DFT results

Formula, Space group, Case, Theory, Remark, Highest zone-center phonon [cm⁻¹], experimental value
CdPbHg4Zn2Te8, Cm, -, PET-OMat-S (machine-learned potential), without LO-TO splitting, 169, -
Al1 Ge1 H1 Sr1, #156, "+2% (10-10) biaxial strain, out-of-plane dimension fixed", PBEsol, without LO-TO splitting, 1202, "unstrained Al1 Ge1 H1 Sr1 (P3m1): highest zone-centre phonon = 1250 cm⁻¹ (powder, infrared and inelastic neutron scattering)"
Co4 Mo1 Ta5, #123, -, EAM (force field), without LO-TO splitting, 224, -
Co1 Mo1 Ti1, #156, -, MACE-MPA-0 (machine-learned potential), without LO-TO splitting, 236, -